When CsCoCl3 (P63/mmc) is measured, the ordered moment is 3.11 μB (for Co, extrapolated to 0 K, by neutron diffraction, on a single crystal). According to DFT (PBE), cesium trichlorocobaltate(II) in P63/mmc, hexagonal (↑↓↑↓ spin stacking of (0001) planes) has a density of states N(E) averaged over approximately EF ± 0.2 eV of 1.302 states/eV per atom, a maximum atom-resolved spin moment of 2.389 Bohr magnetons and an energy relative to the ferromagnetically initialized state of 127.2 meV per Co atom.

According to optB88-vdW, HfSn3O8 in P-42m, tetragonal has a calculated VBM–CBM gap of 1.83 eV.

According to DFT (PBE), GeSi2O6 in C222, orthorhombic (+3% strain along the [010] axis, no transverse cell relaxation) has a mean distance to the closest neighbouring atom of 1.647 Å, a min. Ge–1NN distance of 1.756 Å and a longest Ge bond length in the first coordination shell of 1.756 Å.

At the vdW-DF-cx level, Mg2AsBr in R3m, rhombohedral (at p = 8 GPa) (remark: without LO-TO splitting) shows a highest-frequency Γ mode without LO–TO splitting of 366 cm-1.

At the DFT (PBE) level, CsKAgTlCl6 in P4/nmm, tetragonal (remark: doubtful: it includes the strain energy of another functional's geometry) shows an enthalpy of formation of -1.30 eV per atom.

According to DFT (PBEsol), ordered Sn0.2Ge0.1Si0.7 in R3m, rhombohedral (-3% (0001) biaxial strain) has a density of states N(E) averaged over approximately EF ± 0.2 eV of 0.129 states/eV per atom, an elastic strain energy of 21.12 meV/atom and a mean in-plane stress σ∥ (positive = tensile) of -4.793 GPa.

According to DFT (PBEsol), Cs2PNO6 in Pm, monoclinic (-1% (100) biaxial strain) has a longest Cs bond length in the first coordination shell of 3.651 Å and an out-of-plane strain normal to (100) of 1.225 %.

According to r2SCAN meta-GGA, KNb4O5F in P4/mmm (+1.8% shear strain between [100] and [001]) has a mean distance to the closest neighbouring atom of 2.166 Å, a min. F–1NN distance of 2.195 Å and a longest F bond length in the first coordination shell of 2.195 Å.